Formula, Space group, Case, experimental value, Functional, Remark, Result
Pb1 S1 Se1 Sn1, No. 160, "(0001) biaxial strain, ε = -1%", -, PET-MAD-S 1.6 (machine-learned potential), -, E_strained − E_unstrained 1.162 meV/atom; mean in-plane normal stress in the tension-positive convention -0.679 GPa
CoP6Te2, P-62m, -, -, PBE, -, mean atomic volume 21.5 A^3/atom
Cu1 O2 Sn1, No. 99, -, -, rVV10, -, a 3.865 Å; c lattice constant 4.325 Å; ρ_calc 5.506 g/cm^3; mean nearest-neighbour distance 2.046 Å
Cu3 Li1 O2, No. 166, -, -, LDA, -, B_0 116 GPa
Heusler TiCo2Sn, Fm-3m, -, volume 13.96 Å³/atom (diffraction), PBE, -, mean atomic volume 14.1 A^3/atom
Ti6AlSiC4, P-6m2, at 2 GPa, -, PBE, -, calculated bandgap 0.00 eV
C1 Ge1 Pb1 Si1, No. 156, -, -, LDA, -, mean atomic volume 18.9 A^3/atom
half-Heusler IrMnSb, -, -2.4% [001] uniaxial strain, -, PBEsol, -, mean atomic volume 18.2 A^3/atom
Ca1 O3 Sn1, No. 38, -, Ca1 O3 Sn1 (Pm-3m): volume 10.97 Å³/atom (diffraction), r2SCAN, -, mean atomic volume 13.2 A^3/atom
A15 V3Ga, -, strained +1.8% in shear between [001] and [110], -, PBE, -, DOS within ~0.2 eV of E_F 1.789 states/eV per atom; near-E_F spin polarization -5.00 %; maximum atom-resolved spin moment 0.196 Bohr magnetons; E_strained − E_unstrained 0.116 meV/atom; shear stress component 0.229 GPa
LiCoNbO4, P4322, -, -, r2SCAN, -, maximum atom-resolved spin moment 2.552 Bohr magnetons
C1 Ti1, No. 194, -, -, PBEsol, -, DOS at E_F 0.259 states/eV per atom
cubic PbZrO3, No. 221, -, -, PBEsol, without LO-TO splitting, maximum zone-center phonon frequency (no LO-TO splitting) 551 cm⁻¹
Ba2 O6 Pb1 Sn1, No. 225, "(110) biaxial strain, ε = -1.6%", -, CHGNet 0.3.0 (machine-learned potential), -, mean atomic volume 15.4 A^3/atom
Cr1 N1, No. 139, 10 GPa, -, r2SCAN, doubtful, DOS within ~0.4 eV of E_F 0.121 states/eV per atom
In2 Te3, No. 166, 4.5 GPa, In2 Te3 (F-43m) at ambient pressure: volume 35.18 Å³/atom (diffraction), PBE+D3(BJ), -, mean atomic volume 27.6 A^3/atom